First-principles data

| Crystal | Symmetry | Case | experiment | Theory | Formation energy from the elements [eV/atom] |
|---|---|---|---|---|---|
| Mn2ZnSiS5 | #31 | - | - | r2SCAN+rVV10 | -0.94 |
| CoK2O3 | #64 | - | - | r2SCAN meta-GGA | -1.50 |
| CuN3 | #141 | - | formation enthalpy 281 kJ/mol, or 0.728 eV per atom | r2SCAN+rVV10 | 0.56 |
| rutile NiO2 | - | spin-paired calculation | - | r2SCAN meta-GGA | -0.76 |
| CrHf31N16 | Pm | - | - | r2SCAN meta-GGA | -1.31 |
| AlMoYC | #57 | - | - | r2SCAN meta-GGA | -0.47 |
| MnCu8La8O17 | #156 | - | - | r2SCAN+U | -2.53 |
| Li4InO2 | P-3m1 | - | - | r2SCAN meta-GGA | -1.68 |
| HgNdFrPoTe2 | #63 | - | - | r2SCAN+rVV10 | -1.12 |
| Sc2CaO4 | #174 | - | - | r2SCAN meta-GGA | -3.64 |
| Se2Br | #12 | - | - | r2SCAN+rVV10 | -0.04 |
| Mn4C | #221 | - | - | r2SCAN meta-GGA | -0.08 |